formula & space group & case & observed & functional & remark & result \\
\hline
Cl2CsRb & P-3m1 & (10-10) facet, 12.0 Å slab & - & PBEsol & - & E_vac − E_VBM 6.27 eV \\
CsCl-type CsH & Pm-3m & (110) surface, 10.9 Å film & - & PBE & - & distance between the top and bottom atomic planes of the slab 8.124 angstrom; minimum atomic pair distance r_min 3.182 angstrom \\
In2LiNaTe4 & I422 & - & - & PBEsol & - & E_form -0.52 eV/atom \\
zinc oxide & - & (10-10) facet, 5.7 Å slab & ionisation energy 8 eV ((10-10) face) & vdW-DF-cx & - & E_vac − E_VBM 5.98 eV \\
ScAlN2 & R-3m & (10-10) surface, 5.2 Å film & - & PBE & doubtful: it includes the strain energy of another functional's geometry & surface formation energy 2.88 J/m² \\
GeO4Sn & P-421m & (100) facet, 4.6 Å slab & - & PBEsol & - & average nearest-neighbor distance ⟨dNN⟩ 1.810 angstrom; distance between the top and bottom atomic planes of the slab 4.501 angstrom; minimum atomic pair distance r_min 1.740 angstrom \\
LuN2Ti & P4/mmm & - & - & PBE & - & calculated E_gap 0.00 eV \\
CdSb & Pbca & (010) surface, 8.3 Å film & - & r2SCAN & - & average nearest-neighbor distance ⟨dNN⟩ 2.800 angstrom; distance between the top and bottom atomic planes of the slab 6.010 angstrom; minimum atomic pair distance r_min 2.774 angstrom \\